Compound & Symmetry & Case & Functional & Result & experiment \\
\hline
FeBr$_{3}$ & #148 & - & rev-vdW-DF2 & lattice parameter a 6.394 Å; lattice parameter c 18.29 Å; ρ$_{calc}$ 4.547 g cm⁻³; mean nearest-neighbour (NN) spacing 2.543 Å; average interlayer distance d 6.097 Å & a = 6.4 Å, density = 4.5 g/cm³ (hexagonal) \\
Zn$_{2}$Al$_{5}$ & #12 & - & DFT-PBE & lattice parameter a 9.628 Å; b lattice parameter 2.850 Å; lattice parameter c 8.356 Å & - \\
Pt$_{2}$Pd$_{2}$GeSi & #8 & Ni substitutional on Si (next to 4 Pd and 4 Pt), sublattice concentration 1/6 & DFT-PBEsol & lattice parameter a 7.121 Å; b lattice parameter 3.991 Å; lattice parameter c 13.36 Å; average bond length at the dopant site (8 nearest neighbors) 2.485 Å; relative change in volume per atom -0.298 % & - \\
GeSi$_{2}$N$_{4}$ & #11 & C substitutional on N (site 4 of 4), sublattice concentration 1/16 & DFT (LDA) & lattice parameter a 7.747 Å; b lattice parameter 2.969 Å; lattice parameter c 7.763 Å; average bond length at the dopant site (3 nearest neighbors) 1.801 Å; relative change in volume per atom 1.309 % & - \\
CuPt-ordered InGaSb$_{2}$ & #160 & Hg substitutional on In, sublattice concentration 1/7 & DFT-PBE & lattice parameter a 4.528 Å; lattice parameter c 22.40 Å; average bond length at the dopant site (4 nearest neighbors) 2.802 Å; relative change in volume per atom -0.463 % & - \\
ScInSiGeO7 & P1 & N substituting for O (site 2 of 7), 1 in 21 & DFT-PBE & lattice parameter a 4.879 Å; b lattice parameter 5.508 Å; lattice parameter c 5.543 Å; average nearest-neighbor distance at the doped site 1.825 Å; relative change in volume per atom 0.881 % & - \\
WMoTe$_{4}$ & #187 & -1.6% biaxial strain in the (0001) plane & rev-vdW-DF2 & lattice parameter a 3.478 Å; lattice parameter c 14.20 Å & - \\
Ge$_{3}$N$_{4}$ & #220 & - & DFT-PBE & lattice parameter a 6.897 Å & - \\